Computed values

DFT (LDA) run on Ta4VNi in No. 38 finished: near-Fermi-level density of states (DOS, window half-width ≈ 0.4 eV) = 1.104 states/eV per atom
DFT-HSE06 run on BaAuSn in No. 44 finished: near-Fermi-level density of states (DOS, window half-width ≈ 0.4 eV) = 0.305 states/eV per atom
DFT-HSE06 run on Au3In4 in No. 220, Hg_{Au}, 1 out of 12 finished: near-Fermi-level density of states (DOS, window half-width ≈ 0.4 eV) = 0.278 states/eV per atom
SevenNet-0 (machine-learned potential) run on Ba6NO3F2 in No. 12 finished: GH = 22.66 GPa, VRH Young's modulus = 59.21 GPa, VRH Poisson's ratio = 0.307, longitudinal acoustic velocity (polycrystalline average) = 3.848 km s⁻¹, transverse acoustic velocity vT in polycrystalline form = 2.032 km s⁻¹, elastic Debye temperature θD = 236.8 K
DFT-PBEsol run on Nb2W2Mo3 in C2/m, (001) surface, 7.0 Å film (remark: doubtful) finished: near-Fermi-level density of states (DOS, window half-width ≈ 0.2 eV) = 0.924 states/eV per atom
HSE06+D3(BJ) run on SbSeCl in No. 166, Ge_{Sb}, 1 out of 8 (remark: doubtful: it includes the strain energy of another functional's geometry) finished: substitutional energy = 0.51 eV
DFT-HSE06 run on Sr2N2Cl in No. 15, (010) face, 8.1 Å thick finished: calculated band gap Eg = 0.80 eV
DFT-PBEsol run on CoPt4Cu7 in No. 10 finished: near-Fermi-level density of states (DOS, window half-width ≈ 0.4 eV) = 0.684 states/eV per atom, spin polarization near the Fermi level = -27.98 %, largest local magnetic moment (spin contribution) = 1.823 Bohr magnetons, mixing energy relative to Co5Cu7 and Pt5Cu7 in the Cmmm structure = -28.69 meV/atom
optB88-vdW run on Ca2VMnO7 in No. 8, Va_{O}^0 (site 4 of 5), 33 atoms per supercell (remark: doubtful) finished: calculated largest energy gap near the Fermi level = 1.151 eV
DFT-r2SCAN run on Co, (0001) film, about 15 Å thick, with Cu for the outermost Co finished: calculated band gap Eg = 0.00 eV
DFT-r2SCAN run on SrCa4S5 in No. 12 finished: unit cell dimension a = 13.53 Å, lattice constant b = 4.077 Å, c-axis lattice parameter = 9.996 Å
DFT-PBEsol run on PtPd2Cu in Cmcm, (001) surface, 7.6 Å film finished: surface energy γ = 1.95 J/m2
DFT-HSE06 run on Pt6Zn2Pb3Sb in No. 6 finished: near-Fermi-level density of states (DOS, window half-width ≈ 0.4 eV) = 0.300 states/eV per atom, mixing energy relative to Pt3ZnSb2 and Pt3ZnPb2 in the Cmcm structure = -5.329 meV/atom
DFT (LDA) run on PtPd in P-6m2 finished: near-Fermi-level density of states (DOS, window half-width ≈ 0.2 eV) = 2.067 states/eV per atom, avg. Fermi velocity vF = 2.837 10⁵ m/s
DFT-r2SCAN run on CrRh4 in No. 87, (110) face, 8.4 Å thick (remark: doubtful) finished: near-Fermi-level density of states (DOS, window half-width ≈ 0.2 eV) = 1.236 states/eV per atom, spin polarization near the Fermi level = 32.44 %, largest local magnetic moment (spin contribution) = 2.890 Bohr magnetons
MACE-MPA-0 (machine-learned potential) run on Pd2PtZn2O8 in No. 12 finished: transverse acoustic velocity vT in polycrystalline form = 1.983 km s⁻¹, elastic Debye temperature θD = 292.2 K
DFT-HSE06 run on Ir3RhIn4 in No. 139, In_{Ir}^0 (14-fold site), pure-element reservoirs, 32-atom supercell (remark: doubtful: it includes the strain energy of another functional's geometry) finished: defect formation energy = 2.18 eV
LMBJ run on Ba2NiPtO6 in No. 156 finished: electron effective mass = 2.86 m0
DFT-PBEsol run on Ruddlesden-Popper Sr2TiO4 in I4/mmm, Fe substituting for Ti, 1 in 5 finished: calculated largest energy gap near the Fermi level = 0.700 eV, calculated electronic gap between occupied and empty levels = 0.098 eV [lab value: undoped Sr2TiO4 (K2MgF4-type layered perovskite, I4/mmm): band gap = 3.46 eV (powder, diffuse reflectance spectroscopy)]
DFT (LDA) run on WReSSe3 in No. 31, ultrathin sheet, thickness 1 layer finished: calculated band gap Eg = 0.00 eV
DFT-PBEsol run on Gd3CoAlS7 in No. 173, Vac_{S}^0 (site 3 of 3), 24 atoms per supercell finished: average displacement of first-nearest-neighbor atoms away from the defect site = 0.044 Å, maximum host-atom displacement Δr_max = 0.187 Å
DFT-r2SCAN run on Pt10GeSi4 in No. 12, Cu_{Pt} (next to 1 Ge, 6 Pt and 3 Si), x_Cu = 10% finished: near-Fermi-level density of states (DOS, window half-width ≈ 0.4 eV) = 0.284 states/eV per atom
DFT-PBEsol run on K2Li4AsSb in No. 25, Ba_{K} (site 2 of 2), 1 out of 8 (remark: doubtful: the moment doesn't fit the electron count, so bands are partly filled on this k-mesh) finished: total spin moment ms of the cell = 0.602 Bohr magnetons, largest local magnetic moment (spin contribution) = 0.073 Bohr magnetons
DFT-r2SCAN run on Tl3ClBr2 in No. 71 finished: calculated Eg^dir = 2.558 eV
DFT-PBEsol run on Ru4Ir4Co, (100)-cut slab, roughly 8 angstroms thick, using the ordered phase's crystallographic axes, outermost iridium atoms replaced by copper finished: workfunction = 4.57 eV
DFT-r2SCAN run on Co3Pt2Al, (110)-cut slab, film thickness ca. 8 Å, Miller indices {110} in the underlying tetragonal lattice, Ti substitution at the outermost Al positions (remark: doubtful) finished: net magnetization = 0.85 μ_B/atom
SevenNet-0 (machine-learned potential) run on Rh2InSi in P4/mmm, neutral Si-on-In antisite, 32-atom cell, from the pure elements finished: defect formation energy = 0.27 eV
DFT (LDA) run on Al3PAs2 in No. 5, (100) face, 5.9 Å thick finished: VBM depth below vacuum = 5.53 eV
HSEsol run on Mg3PdZn in No. 12, (110) face, 8.7 Å thick (remark: doubtful: it includes the strain energy of another functional's geometry) finished: surface energy γ = 0.95 J/m2
DFT-r2SCAN run on Cu2HgGeS3Se in Cm, Ga substituting for Hg, 1 in 4 finished: unit cell dimension a = 7.859 Å, lattice constant b = 7.832 Å, c-axis lattice parameter = 6.613 Å, average nearest-neighbor distance at the 4-coordinate dopant site = 2.384 Å, atomic volume change ΔΩ/Ω0 = -0.633 %
r2SCAN+rVV10 run on beta-cristobalite silica in No. 122, Cr_{Si}, 1 out of 16 finished: substitutional energy = 3.86 eV
r2SCAN+SOC run on MgIn5Se8 in No. 119, C_{i}^0, 28 atoms per supercell finished: near-Fermi-level density of states (DOS, window half-width ≈ 0.4 eV) = 0.098 states/eV per atom